Simulation summary

LuScO3 in P63cm by DFT-r2SCAN => V/N 12.9 A^3/atom
weissbergite (TlSbS2) by DFT-r2SCAN => V/N 28.0 A^3/atom [experiment: volume = 26.66 Å³/atom (diffraction)]
SrNi3As3 in Pm-3, #200 by DFT-r2SCAN => V/N 18.7 A^3/atom
Be15FeO16 in Cm, #8 by r2SCAN+U => V/N 7.2 A^3/atom
CdI2-type TiTe2 by optB88-vdW => V/N 27.5 A^3/atom [experiment: volume = 26.76 Å³/atom (diffraction)]
Tl2AgGa3Al4S12 in P1, #1 by DFT-r2SCAN => V/N 23.7 A^3/atom
InSnO2 in I4/mmm, #139 by DFT-r2SCAN => V/N 18.1 A^3/atom
C2H2B3N3 in R3m, #160 by r2SCAN+rVV10 => V/N 7.8 A^3/atom
Hg2InPb in P4/mmm, #123 by DFT-r2SCAN => V/N 26.7 A^3/atom
Li2TiPdAg10B4 in P3m1, #156 by DFT-r2SCAN => V/N 14.3 A^3/atom
Ba2MgNbO6 in Fm-3m, #225 by DFT-r2SCAN => V/N 13.8 A^3/atom
PbSn3O8 in P2/m by r2SCAN+rVV10 => V/N 12.5 A^3/atom
Zn2PN3 in Cmc21 by DFT-HSE06 => V/N 10.5 A^3/atom
Ba4ZrO6 in R-3c by DFT-r2SCAN => V/N 18.4 A^3/atom
K6SrBi in P4/nmm, #129 by DFT-r2SCAN => V/N 66.7 A^3/atom
BeGe4Te5 in P3m1, #156 by r2SCAN+rVV10 => V/N 26.6 A^3/atom
AuHg2 in I4/mcm, #140 by DFT-r2SCAN => V/N 22.5 A^3/atom
CsCo2As2 in Amm2 by DFT-r2SCAN => V/N 22.7 A^3/atom
Cr4Ti5GeO18 in P1, #1 by HSEsol => V/N 9.8 A^3/atom
Mg2SnN in P63/mmc, #194 by DFT-r2SCAN => V/N 16.9 A^3/atom
Ca2LuS3 in P-3m1 by DFT-r2SCAN => V/N 21.5 A^3/atom
Sn3S5 in R3m by HSE06+D3 => V/N 22.9 A^3/atom
LiGeN in R3m, #160 by HSE06+D3 => V/N 12.0 A^3/atom
TlCuHfTe3 in Pnma, #62 by r2SCAN+rVV10 => V/N 27.9 A^3/atom
Ir3Ge2 in P-3m1, #164 by DFT-r2SCAN => V/N 15.3 A^3/atom
Mo in P63/mmc, #194 by DFT-r2SCAN => V/N 16.0 A^3/atom [experiment: Mo (Im-3m): volume = 15.59 Å³/atom (diffraction)]
La3TeI7 in P3m1, #156 by optB86b-vdW => V/N 45.3 A^3/atom
CaNiIn2 in Cmcm, #63 by DFT-r2SCAN => V/N 21.3 A^3/atom
SrTh3Si8 in P6/mmm, #191 by DFT-r2SCAN => V/N 20.9 A^3/atom
Cu(SCN)2 in P-1, #2 by r2SCAN+rVV10 => V/N 16.6 A^3/atom [experiment: volume = 17.25 Å³/atom (300 K, diffraction)]
Cu3Au-type PdCu3 by DFT-PBEsol => V/N 12.2 A^3/atom [experiment: volume = 12.56 Å³/atom (diffraction)]
RhSn in Pnma, #62 by DFT-r2SCAN => V/N 18.8 A^3/atom [experiment: RhSn (P213): volume = 16.92 Å³/atom (diffraction)]